Calculated properties

HgTe₄Zn₃ (space group P3m1, no. 156)
functional: DFT (r2SCAN)
G_H: 21.23 GPa
aggregate Young's modulus Y (VRH): 55.22 GPa
C11: 74.38 GPa
C12: 33.52 GPa
C13: 26.07 GPa

Y3ReB7 (space group Cmcm)
functional: DFT (PBEsol)
lattice parameter along the a axis: 3.501 Å
b lattice parameter: 15.69 Å
c lattice constant: 9.302 Å
crystal density: 6.872 g/cm3
nearest-neighbor distance averaged over all atoms: 2.074 Å
measured: a = 3.537, b = 15.859, c = 9.396 Å (diffraction, on the paper's own axes)